Simulation summary

Q: What does HSE06 give for ZnHg3S4 (R3m)?
A: The computed band gap E<sub>g</sub> is 0.8 eV.

Q: What does HISS give for F<sub>6</sub>In<sub>2</sub>MoNa (Fm-3m)?
A: The computed band gap E<sub>g</sub> is 3.5 eV.

Q: What does HSE06 give for P<sub>2</sub>SbSeY<sub>4</sub> (P2/m)?
A: The computed band gap E<sub>g</sub> is 0.0 eV.

Task: estimate the LDA result for H2AlCl5 (P1).
Answer: computed band gap E<sub>g</sub> 5.0 eV

Task: estimate the LDA result for As<sub>2</sub>Bi<sub>5</sub>In<sub>7</sub> (R3m) (in the unit cell of In<sub>7</sub>As<sub>2</sub>Sb<sub>5</sub>).
Answer: computed band gap E<sub>g</sub> 0.0 eV

Task: estimate the HSE06 result for As<sub>3</sub>GaIn<sub>3</sub>Sb (P3m1).
Answer: computed band gap E<sub>g</sub> 0.0 eV

In the lab, MoSSe (P3m1) shows a band gap of 1.96 eV (film, 1 layer, 13 K, scanning tunnelling spectroscopy).
Task: estimate the GW (G0W0 from HSE06) result for 3R-MoSSe (R3m) (+1.5% biaxial strain in the (0001) plane) (remark: doubtful: the step to a band edge, which was taken from another method's bands, may not hold here).
Answer: computed band gap E<sub>g</sub> 1.2 eV

Task: estimate the DD-r2SCANH result for Cs<sub>2</sub>O<sub>6</sub>OsSr (Fm-3m) (in the unit cell of Rb<sub>2</sub>SrOsO<sub>6</sub>).
Answer: computed band gap E<sub>g</sub> 3.0 eV

Task: estimate the HSE06 result for Cd2PbZnSe4 (I-42m).
Answer: computed band gap E<sub>g</sub> 1.6 eV

Task: estimate the DD-r2SCANH result for GaAl4N5 (I4/m) (at 16 GPa).
Answer: computed band gap E<sub>g</sub> 6.0 eV

Task: estimate the HISS result for Al<sub>3</sub>InSb<sub>4</sub> (Cm).
Answer: computed band gap E<sub>g</sub> 1.8 eV

Q: What does HISS+SOC give for NbCdBr4 (C2/m)?
A: The computed band gap E<sub>g</sub> is 0.0 eV.